| compound | space group | system | theory | remark | result | experiment |
|---|---|---|---|---|---|---|
| Mg2Cd3S5 | R3m | Cu substituting for Mg (site 1 of 2), 1 in 8 | r²SCAN | - | calculated widest gap near the Fermi level 1.685 eV; calculated gap between filled and empty levels 0.076 eV | - |
| GeSe2 (germanium diselenide) | I-42d, tetragonal | W substituting for Ge (W(Ge)), 1-in-10 replacement | optB88-vdW | doubtful | calculated widest gap near the Fermi level 0.750 eV | undoped GeSe2 (P21/c): band gap = 2.74 eV (at an unstated temperature) |
| InAlP2 | Pmm2 | neutral P vacancy (site 3 of 6), 24-atom cell | HSE06 | - | calculated widest gap near the Fermi level 0.977 eV; calculated gap between filled and empty levels 0.000 eV | In0.5Al0.5P (zincblende random alloy, F-43m): smallest direct gap = 2.6 eV (film, low-temperature optical absorption) |
| SnHf2S4Se2 | P-3m1, trigonal | - | HSE06+D3(BJ) | - | calculated widest gap near the Fermi level 1.069 eV; calculated gap between filled and empty levels 1.069 eV | - |
| Ge2As2Te5 | P-3m1, trigonal | Sb substituting for As (Sb(As)), 1-in-8 replacement | r²SCANh | - | calculated widest gap near the Fermi level 0.604 eV; calculated gap between filled and empty levels 0.604 eV | - |
| AlGaMgO4 | Cm, monoclinic | - | r²SCAN+rVV10 | - | calculated widest gap near the Fermi level 4.389 eV; calculated gap between filled and empty levels 4.389 eV | - |
| CdZnSSe | Pmm2 | neutral S vacancy (site 1 of 3), 24-atom cell | HSE06 | - | calculated widest gap near the Fermi level 1.910 eV; calculated gap between filled and empty levels 1.910 eV | Cd0.5Zn0.5S0.5Se0.5 (wurtzite, P63mc): band gap = 2.45 eV (film, 300 K, optical transmission) |
| CaO2 | C2/c | Na substituting for Ca, 1 in 18 | r²SCAN+D4 | - | calculated widest gap near the Fermi level 3.518 eV; calculated gap between filled and empty levels 0.041 eV | - |
| skutterudite rhodium triarsenide | - | - | N12-SX | - | calculated widest gap near the Fermi level 0.306 eV; calculated gap between filled and empty levels 0.306 eV | - |
| WBa2O3F4 | Cc, monoclinic | H substituting for F (H(F)) (site 3 of 4), 1-in-16 replacement | HSE06 | - | calculated widest gap near the Fermi level 2.889 eV; calculated gap between filled and empty levels 2.889 eV | - |
| HfPbK2Se4 | P2/m, monoclinic | neutral Se self-interstitial (Se(i)), calculated in a cell of 32 atoms | HSE06 | - | calculated widest gap near the Fermi level 1.199 eV; calculated gap between filled and empty levels 1.199 eV | - |
| Al4CdAs4Se | R3m, rhombohedral | S substituting for As (S(As)) (site 1 of 4), 1-in-16 replacement | HSE06 | - | calculated widest gap near the Fermi level 1.916 eV; calculated gap between filled and empty levels 0.000 eV | - |